When TaVW₂ in Imm2, No. 44 is calculated with MACE-MPA-0 (machine-learned potential), the V/N is 16 Å³/atom. We ran DFT-PBEsol on Na₂Pt₃Te₄ in Fmmm, No. 69 and found that its V/N is 26 Å³/atom. We ran rSCAN on Hf₃TiRh₄P₄ in P4̄3m, No. 215 and found that its V/N is 17 Å³/atom. When Al₂SnI₆ in R3, No. 146 is calculated with PBEsol+D3(BJ), the V/N is 36 Å³/atom. When Ni2PtCo in P4/mmm is calculated with DFT (r2SCAN), the V/N is 12 Å³/atom. We ran DFT-PBEsol on vacancy-ordered double perovskite Rb2SnBr6 in Fm-3m (+1.5% biaxial strain in the (001) plane) and found that its V/N is 34 Å³/atom. When ZrW₃B₄ in Pmm2, No. 25 is calculated with GAM, the V/N is 11 Å³/atom. We ran DFT-PBEsol on MoPd3 in Pmmn and found that its V/N is 15 Å³/atom. When CuYGeS₄ in I4̄, No. 82 is calculated with DFT (LDA), the V/N is 19 Å³/atom. We ran DFT-PBEsol on TaMo₄ in I4/m, No. 87 (+2.4% biaxial strain in the (001) plane) and found that its V/N is 16 Å³/atom. As measured, unstrained WS2 (R3m) has a volume of 17.74 Å³/atom (diffraction). We ran PET-OMAD-S+D3(BJ) (machine-learned potential) on 3R-WS₂ (+1.2% uniaxial strain along [1-100]) and found that its V/N is 17 Å³/atom. We ran DFT-PBEsol on BAl₄As₄Sb in I4̄m2, No. 119 and found that its V/N is 22 Å³/atom. We ran PET-MAD-S 1.6 (machine-learned potential) on HfZr5C in Cm and found that its V/N is 21 Å³/atom. We ran DFT (r2SCAN) on Rb₂SrSnPbSe₄ in Cm, No. 8 and found that its V/N is 34 Å³/atom. Experiment gives MgGa2 (P63/mmc) a volume of 19.01 Å³/atom (diffraction). We ran TM on MgGa₂ in R3̄m, No. 166 and found that its V/N is 21 Å³/atom. We ran DFT-PBEsol on Sr₄Sb₂O in I4mm, No. 107 (+2.4% biaxial strain in the (001) plane) and found that its V/N is 31 Å³/atom.